Computed values

[PBE] orthorhombic CrS (Pbcm): formation energy per atom = -0.52 eV per atom [measured: CrS (phase not stated): formation enthalpy = -150.5 kJ/mol (298.15 K)]
[HSE06] Na2La2ZnO5 (P3m1): calculated minimum direct energy gap = 3.56 eV, density = 5.06 g cm⁻³, energy above the lowest-energy combination of other phases = 103 meV/atom
[r2SCANh] triclinic Lu10Mg3Ti3O24 (P-1): cell volume per atom = 11.5 Å³ per atom
[PBE] monoclinic Sc3RhC4 (C2/m): cell volume per atom = 11.7 Å³ per atom [measured: volume = 11.55 Å³/atom (diffraction)]
[r2SCAN+rVV10] Tl2HgI4 (Pbam): density = 6.62 g cm⁻³, energy above the lowest-energy combination of other phases = 46 meV/atom, atomization energy per atom = 2.14 eV per atom
[r2SCAN+rVV10] tetragonal NaTl2VSe4 (I-42m): formation energy per atom = -0.68 eV per atom
[DFT (HSE06)] monoclinic Mn2FeO3 (C2/c), start: HSE06: HSE06 generalized Kohn–Sham gap underlying the G₀W₀ calculation = 2.39 eV
[r2SCAN+rVV10] beta-Rb2C2O4: total magnetic moment per atom = 0.00 μB/atom
[r2SCAN] orthorhombic Fe4Co5Ge3 (Imm2): formation energy per atom = -0.18 eV per atom
[r2SCAN+rVV10] orthorhombic GaCl (Cmcm): total magnetic moment per atom = 0.00 μB/atom
[HSE06] La3MgGaS7 (P63): cell volume per atom = 23.1 Å³ per atom
[r2SCAN+rVV10] trigonal K2Na4O3 (P-3m1): density = 2.43 g cm⁻³, atomization energy per atom = 2.91 eV per atom
[r2SCAN+U] LiCrTcO4 (Cmc21): calculated band gap = 1.45 eV
[PET-MAD, harmonic (on a structure that the potential relaxed and DFT didn't)] CsKAs2O6 (P21): lowest zone-center optical phonon frequency (MLIP, imaginary shown as negative) = 26 cm⁻¹, MLIP highest zone-center phonon frequency without the non-analytical correction = 974 cm⁻¹, lowest vibrational wavenumber among modes that double the unit cell (machine-learned force field, negative when imaginary) = 18 cm⁻¹, most negative phonon frequency (MLIP, 0 if no imaginary modes) = 0 cm⁻¹, MLIP maximum phonon frequency = 979 cm⁻¹, average vibrational frequency calculated with a machine-learned force field = 337 cm⁻¹
[PBE] tetragonal LiCuCdBr4 (I-4): density = 4.03 g cm⁻³, energy above the lowest-energy combination of other phases = 11 meV/atom, atomization energy per atom = 2.51 eV per atom
[HSEsol] orthorhombic Cs2ZrSe3 (Cmcm): total magnetic moment per atom = 0.00 μB/atom
[PBE] tetragonal CeB3C (P4/mbm): modulus of rigidity = 184.2 GPa, modulus of elasticity = 427 GPa
[HSE06] CsBrF6 (R-3): calculated minimum direct energy gap = 5.26 eV
[r2SCAN] BaAuBi (P63/mmc): density = 9.10 g cm⁻³, atomization energy per atom = 3.51 eV per atom, Fermi-level density of states = 0.04 per eV per atom
[PBE] orthorhombic Rb2Pt3S4 (Fmmm): calculated band gap = 1.41 eV
[r2SCAN] orthorhombic HfFeNi2B2 (Cmmm): cell volume per atom = 10.3 Å³ per atom
[r2SCAN] trigonal Ti3NbSb4 (P-3m1): formation energy per atom = -0.44 eV per atom
[r2SCAN] cubic RbBaAlF6 (F-43m): total magnetic moment per atom = 0.00 μB/atom
[r2SCAN] monoclinic KReCl5 (C2/c): total magnetic moment per atom = 0.00 μB/atom